Simulation summary

HgKSe (#12), on the lattice of KHgS by HSE06@PBE => calculated smallest direct gap 1.721 eV
Pd2CuIn2 (C2/m), on the lattice of Au2CuIn2 by PBEsol+DMFT => largest lasting moment of a d shell in the paramagnet 0.014 μB, largest instantaneous moment of a d shell 0.630 μB, mass enhancement of the quasiparticles 1.015
SnHf4Se8Te2 (#156) by SCAN => calculated band gap 0.00 eV
NaICl2 (#194) by SOGGA11 => volume 39.4 Å³ per atom
SnBa4Ge3O12 (#1) by HSE06 hybrid DFT => longest distance from Ge to its first shell of neighbours 1.825 Å
Sn4NiMn (#123) by WC (remark: not the ground state; doubtful: it includes the strain energy of another functional's geometry) => energy of formation 0.04 eV per atom
InSr (#166), started as R-3m by HSE12s => volume 37.2 Å³ per atom
MnCrVGe (#216), -1.2% uniaxial strain along [110] by DFT (PBEsol) (remark: doubtful) => volume 11.9 Å³ per atom
Pb4Mg2I11Br (#6) by vdW-DF-C09 (remark: doubtful: it includes the strain energy of another functional's geometry) => energy of formation -1.26 eV per atom
Al7As3P4 (#160) by SevenNet-l3i5 (machine-learned potential) (remark: without LO-TO splitting) => top optical phonon 427 cm⁻¹
HfTiMoPd (P4mm) by PET-OMat-S (machine-learned potential) => bulk modulus 153 GPa
CaSrSSe (#160) by MACE-MPA-0 (machine-learned potential) => shear modulus (Hill average) 31.97 GPa, Young's modulus (Hill average) 78.60 GPa, elastic constant C11 89.28 GPa, elastic constant C12 26.73 GPa, elastic constant C13 30.23 GPa, elastic constant C33 82.53 GPa
stannous bromide (#164), on the lattice of GeBr2 by BEEF-vdW => shear modulus (Hill average) 7.41 GPa, Young's modulus (Hill average) 20.00 GPa, elastic constant C11 39.19 GPa, elastic constant C12 17.54 GPa, elastic constant C13 15.44 GPa
alpha-silicon nitride, +5.4% shear strain between [0001] and [11-20] by HSE06 hybrid DFT => calculated band gap 6.01 eV [measured: unstrained Si3N4 (P31c): optical gap = 5.6 eV (powder, diffuse reflectance edge)]
HfCe2O6 (#164), -2% uniaxial strain along [0001] by DFT (PBEsol) (remark: doubtful: the result may have an error that comes from the set-up or the analysis) => mean electron mass 4.73 electron masses
In2CuAg2Pd (#156), on the lattice of NiAg2CuIn2 by DFT (PBEsol) => density of states within about 0.2 eV of the Fermi level 0.250 states/eV per atom